Simulation summary

At the HSE06 hybrid DFT level, calciotantite (CaO11Ta4) shows a calculated direct band gap of 5.25 eV and a calculated E_gap with SO coupling of 4.96 eV. Measurements on it find a band gap of 4.5 eV (optical transmission). According to HSE06+D3, CaO8Se2U (P-1, no. 2) has a calculated direct band gap of 3.82 eV, a ρ of 5.25 g cm⁻³ and an energy relative to competing phases of -16 meV/atom. At the HSE06 hybrid DFT level, orthorhombic CdO3Sn shows a calculated direct band gap of 2.57 eV. Measurements on it find a band gap of 3.0 eV (powder). At the r²SCAN+rVV10 level, Cu2LiO2 (Pnma, no. 62) shows a calculated direct band gap of 1.08 eV. According to r2SCAN meta-GGA, Ag3S4Sb (Pmn21, no. 31) has a calculated direct band gap of 0.51 eV. At the HSE06 hybrid DFT level, Ac2O3 (P-3m1) shows a calculated direct band gap of 5.21 eV. At the HSE06 hybrid DFT level, monazite-type O4SeSr shows a calculated direct band gap of 5.99 eV. At the r²SCANh level, scheelite-type O4SrW shows a calculated direct band gap of 5.90 eV, a ρ of 6.36 g cm⁻³ and an energy relative to competing phases of -123 meV/atom. When it is measured, the density is 6.354 g/cm³ (scheelite). According to r²SCANh, ilmenite MgO3Sn has a calculated direct band gap of 4.69 eV, a ρ of 5.67 g cm⁻³ and an energy relative to competing phases of 11 meV/atom. At the HSE06 hybrid DFT level, MnNa2O4Si (Pc, no. 7) shows a calculated direct band gap of 4.00 eV. According to HSE06 hybrid DFT, BiNaO2 (C2/c, no. 15) has a calculated direct band gap of 1.88 eV. According to HSE06 hybrid DFT, Sn2Te3 (R-3, no. 148) has a calculated direct band gap of 0.39 eV. According to HSEsol, rocksaline MgMoN2 has a calculated direct band gap of 2.45 eV, a ρ of 6.58 g cm⁻³ and an energy relative to competing phases of -275 meV/atom. At the HSE06 hybrid DFT level, BaCuLaTe3 (Pnma, no. 62) shows a calculated direct band gap of 1.39 eV and a calculated E_gap with SO coupling of 1.14 eV. According to HSE06 hybrid DFT, AsBaCdF (P4/nmm, no. 129) has a calculated direct band gap of 1.66 eV, a ρ of 6.05 g cm⁻³ and an energy relative to competing phases of -5 meV/atom. At the HSE06 hybrid DFT level, chalcopyrite MgP2Sn shows a calculated direct band gap of 2.15 eV. According to HSE06 hybrid DFT, columbite-type MgV2O6 (Pbcn) has a calculated direct band gap of 3.61 eV. At the HSE06 hybrid DFT level, La6IrO12 (R-3) shows a calculated direct band gap of 2.29 eV and a calculated E_gap with SO coupling of 2.08 eV. According to r²SCAN+rVV10, CuGeP3Si (Cc, no. 9) has a calculated direct band gap of 0.43 eV. According to HSE06 hybrid DFT, RuP3 (P-1) has a calculated direct band gap of 2.14 eV, a ρ of 5.36 g cm⁻³ and an energy relative to competing phases of -13 meV/atom. According to DFT-LDA, Ga2InTe3 (C2/m, no. 12) has a calculated direct band gap of 0.73 eV. According to r²SCAN+rVV10, Ga2S2Te (I41md, no. 109) has a calculated direct band gap of 2.55 eV. At the r2SCAN meta-GGA level, AgZn2GaSe4 (I-4) shows a calculated direct band gap of 1.01 eV. At the r²SCAN+rVV10 level, ordered Ga0.75Al0.25Sb (P-43m, no. 215) shows a calculated direct band gap of 0.75 eV. At the HSE06 hybrid DFT level, ordered In1.5Al0.5O3 (Ia-3, no. 206) shows a calculated direct band gap of 3.28 eV, a ρ of 6.54 g cm⁻³ and an energy relative to competing phases of 71 meV/atom. At the r2SCAN meta-GGA level, YVO2(SeO3)2 (P21/c) shows a calculated direct band gap of 2.87 eV. In experiments on YVO2(SeO3)2 (Aem2), the band gap is 2.7 eV (powder, UV-vis diffuse reflectance). According to HSE06 hybrid DFT, Ag3P2Rb3 (R-3m, no. 166) has a calculated direct band gap of 2.09 eV. According to HSEsol, Ag2GaInTe4 (I-4, no. 82) has a calculated direct band gap of 1.10 eV, a ρ of 6.05 g cm⁻³ and an energy relative to competing phases of 1 meV/atom. In the lab, AgGa0.5In0.5Te2 (alloy, I-42d) shows a band gap of 1.14 eV (film, optical absorption). At the HSEsol level, BaCdGa4O8 (P-31m, no. 162) shows a calculated direct band gap of 3.91 eV, a calculated E_gap with SO coupling of 3.83 eV, a ρ of 5.95 g cm⁻³ and an energy relative to competing phases of 28 meV/atom. At the HSE06 hybrid DFT level, Hg2O5Te (Pna21, no. 33) shows a calculated direct band gap of 1.86 eV. At the HSE06 hybrid DFT level, ordered Sn0.75Ge0.25Te (R3m, no. 160) shows a calculated direct band gap of 0.33 eV. According to HSE06 hybrid DFT, BaFe2O4 (P63, no. 173) has a calculated direct band gap of 4.62 eV.